Simulation summary

PBE0@PBE run on trigonal GeBi2Sb2Se7 (P3m1) finished: computed band gap = 1.0 eV
M06-2X run on tetragonal SrSnO3 (I4/mcm) finished: computed band gap = 7.6 eV [lab value: SrSnO3 (Pnma): band gap 4.1 eV]
DFT (LDA) run on monoclinic Li2Ga2Se3Te (C2) finished: computed band gap = 1.9 eV
DFT-HSE06 run on orthorhombic InS (Pnnm), strained +4.5% in shear between [010] and [001] finished: computed band gap = 2.2 eV [lab value: unstrained InS (β, orthorhombic, Pnnm): band gap 2.07 eV (indirect)]
DFT-HSE06 run on tetragonal CrRu2Ni9 (P4/mmm) finished: computed band gap = 0.0 eV
DFT-PBEsol run on cubic BaPbSnBiO6 (F-43m) finished: computed band gap = 0.0 eV
WC run on cubic W (Pm-3n) finished: computed band gap = 0.0 eV [lab value: band gap 0 eV (β, a metal, no gap)]
DFT-PBEsol run on trigonal MgCu7S5Se3 (P3m1), +1% equibiaxial strain in (0001) finished: computed band gap = 0.0 eV
DFT-HSE06 run on ZrTiV3Pt (R3m) finished: computed band gap = 0.0 eV
DFT-PBEsol run on tetragonal Nb2FeIr (P4/mmm), in the Hf2FeIr lattice finished: computed band gap = 0.0 eV
vdW-DF3-opt2 run on orthorhombic CO2 (Pbcn), P = 4.5 GPa finished: computed band gap = 6.6 eV
DFT-PBEsol run on Sr4CaS5 (I4/mmm) finished: computed band gap = 2.2 eV
DFT-HSE06 run on cubic CSe2 (Pa-3), P = 6 GPa finished: computed band gap = 2.3 eV
SOGGA11 run on tetragonal VCr2CoRh4 (I4/mmm), P = 1.5 GPa finished: computed band gap = 0.0 eV
DFT-r2SCAN run on hexagonal In2SbAs (P-6m2), P = 2 GPa finished: computed band gap = 0.0 eV [lab value: InAs0.50Sb0.50 (alloy, zinc blende, F-43m): band gap 0.11 eV (film, 5 K, magneto-infrared transmission)]
DFT-HSE06 run on YGe3 (I4/mmm) finished: computed band gap = 0.0 eV
PBE0 run on NbCl5 (P63/mmc) finished: computed band gap = 4.6 eV [lab value: NbCl5 (C2/m): band gap 2.7 eV]
DFT-HSE06 run on tetragonal NaAlS2 (I-42d), in the AgAlS2 lattice finished: computed band gap = 5.0 eV
DFT-HSE06 run on SnCdZnSe3 (Imm2) finished: computed band gap = 1.3 eV
HISS run on orthorhombic Zr3TaAu8 (Immm) finished: computed band gap = 0.0 eV
SCAN run on rhombohedral Ga3PO7 (R3m) finished: computed band gap = 4.0 eV
MN15-L run on post-perovskite MgGeO3 (Cmcm), +2% equibiaxial strain in (100) finished: computed band gap = 3.8 eV [lab value: unstrained MgGeO3 (Pbca): optical gap 5.68 eV (polycrystal, 295 K, diffuse reflectance)]
rev-vdW-DF2 run on monoclinic VCdI4 (C2/m) finished: computed band gap = 0.3 eV
DFT-HSE06 run on Ti3AlN (Pm-3m), +1.2% uniaxial strain along [001] finished: computed band gap = 0.0 eV